DFT results

ScYAl2N4 (P4mm) was studied in MACE-MPA-0+D3(BJ) (machine-learned potential), where its mean atomic volume equals 11.0 Å³ per atom.
Within PBEsol, ordered Ga0.5Al0.5As (P3m1) is found to have a mean atomic volume of 23.0 Å³ per atom.
Within r²SCAN, NaSbF6 (Fm-3m) (at 1.5 GPa) is found to have a mean atomic volume of 16.9 Å³ per atom. Measurements on NaSbF6 (Fm-3m) at ambient pressure find a volume of 17.13 Å³/atom (diffraction).
ZrPtSi (Pnma) was studied in PBEsol, where its mean atomic volume equals 16.1 Å³ per atom. Measurements on it find a volume of 16.17 Å³/atom (295 K, diffraction).
Within PET-MAD-S 1.6 (machine-learned potential), marcasite-type iron diselenide (Pnnm) (-1.2% equibiaxial strain in (100)) is found to have a mean atomic volume of 16.3 Å³ per atom. Experiment gives unstrained FeSe2 (Pnnm) a volume of 16.61 Å³/atom (diffraction).
AgCuAl2 (P-6m2) was studied in LDA, where its mean atomic volume equals 14.3 Å³ per atom.
rocksalt tantalum(IV) carbide (Fm-3m) (at p = 4 GPa) was studied in LDA, where its mean atomic volume equals 10.6 Å³ per atom. Experiment gives TaC (Fm-3m) at ambient pressure a volume of 11.04 Å³/atom (diffraction).
Within r²SCAN, shandite-type Ni3Sn2S2 (R-3m) (-0.75% equibiaxial strain in (0001)) is found to have a mean atomic volume of 16.1 Å³ per atom. In the lab, unstrained Ni3Sn2S2 (R-3m) shows a volume of 16.19 Å³/atom (diffraction).
Within LDA, β-lanthanum metal is found to have a mean atomic volume of 32.6 Å³ per atom. In the lab, it shows a volume of 37.03 Å³/atom (diffraction).
HfNbN2 (P-6m2) was studied in PBEsol, where its mean atomic volume equals 10.9 Å³ per atom.
Within PBEsol, rhombohedral barium metatitanate is found to have a mean atomic volume of 12.7 Å³ per atom. Measurements on it find a volume of 12.84 Å³/atom (diffraction).
Within PBEsol, cubic diamond (carbon) (-2% equibiaxial strain in (001)) is found to have a mean atomic volume of 5.4 Å³ per atom. Measurements on unstrained C (Fd-3m) find a volume of 5.67 Å³/atom (293 K, diffraction).
Within PBEsol+D3(BJ), muriate of potash (KCl) is found to have a mean atomic volume of 28.6 Å³ per atom. As measured, it has a volume of 31.15 Å³/atom (diffraction).
Within SevenNet-0 (machine-learned potential), rocksalt hafnium(III) nitride (+3% equibiaxial strain in (001)) is found to have a mean atomic volume of 12.1 Å³ per atom. In the lab, unstrained HfN (Fm-3m) shows a volume of 11.53 Å³/atom (diffraction).
Within PW91, hcp scandium (P6_3/mmc) (at p = 4.5 GPa) is found to have a mean atomic volume of 22.7 Å³ per atom. Measurements on Sc (P63/mmc) at ambient pressure find a volume of 25.00 Å³/atom (diffraction).
Within PBEsol, rutile tin(IV) oxide (-3% equibiaxial strain in (001)) is found to have a mean atomic volume of 11.7 Å³ per atom. In the lab, unstrained SnO2 (P42/mnm) shows a volume of 11.97 Å³/atom (diffraction).
Within rigid-ion Morse (force field), rutile germanium(IV) oxide (P4_2/mnm) (-1.5% equibiaxial strain in (001)) is found to have a mean atomic volume of 9.2 Å³ per atom. When unstrained GeO2 (P42/mnm) is measured, the volume is 9.22 Å³/atom (diffraction).
Within PBE, PdTe2 (P-3m1) (-2.4% biaxial strain in the (0001) plane) is found to have a mean atomic volume of 25.5 Å³ per atom. In the lab, unstrained PdTe2 (P-3m1) shows a volume of 23.90 Å³/atom (113 K, diffraction).
Within SCAN, LiTlGe (F-43m) is found to have a mean atomic volume of 21.8 Å³ per atom.
aluminium arsenide (AlAs) (at p = 3 GPa) was studied in PET-OMat-S (machine-learned potential), where its mean atomic volume equals 22.6 Å³ per atom. When AlAs (F-43m) at ambient pressure is measured, the volume is 22.67 Å³/atom (diffraction).
Within rigid-ion Morse (force field), layered perovskite distrontium titanate (ε_[001] = -0.5%, uniaxial) is found to have a mean atomic volume of 13.8 Å³ per atom. In the lab, unstrained Sr2TiO4 (I4/mmm) shows a volume of 13.58 Å³/atom (diffraction).
γ-CuI (F-43m) was studied in GFN1-xTB (tight binding), where its mean atomic volume equals 29.7 Å³ per atom. In the lab, it shows a volume of 27.74 Å³/atom (diffraction).
Within LDA, Ta2TiC3 (Immm) is found to have a mean atomic volume of 10.4 Å³ per atom.
Within PET-MAD-S 1.6 (machine-learned potential), fluorite-type strontium difluoride is found to have a mean atomic volume of 16.2 Å³ per atom. Measurements on it find a volume of 16.26 Å³/atom (diffraction).
Within r²SCAN, Ti2Cd (I4/mmm) is found to have a mean atomic volume of 18.2 Å³ per atom. When it is measured, the volume is 18.36 Å³/atom (diffraction).
Within MACE-MPA-0 (machine-learned potential), elemental gallium-I (at p = 10 GPa) is found to have a mean atomic volume of 17.7 Å³ per atom. Experiment gives Ga (Cmce) at ambient pressure a volume of 19.59 Å³/atom (diffraction).
Within PBEsol, CrPb2 (P6222) is found to have a mean atomic volume of 24.5 Å³ per atom.
Within PBEsol, HfBe7 (P-6m2) is found to have a mean atomic volume of 10.5 Å³ per atom.
Within PET-OMAD-S (machine-learned potential), Rb2IF (P4/mmm) is found to have a mean atomic volume of 39.3 Å³ per atom.
Within PBE, zinc monoxide (ZnO) is found to have a mean atomic volume of 12.3 Å³ per atom. When it is measured, the volume is 11.90 Å³/atom (293 K, diffraction).
Within PET-OMAD-S (machine-learned potential), rutile osmium(IV) oxide (at p = 2.5 GPa) is found to have a mean atomic volume of 10.4 Å³ per atom. Experiment gives OsO2 (P42/mnm) at ambient pressure a volume of 10.75 Å³/atom (diffraction).
LaAl2Ge2 (P-3m1) (ε_[0001] = -1%, uniaxial) was studied in r²SCAN, where its mean atomic volume equals 22.4 Å³ per atom. In experiments on unstrained LaAl2Ge2 (P-3m1), the volume is 22.43 Å³/atom (diffraction).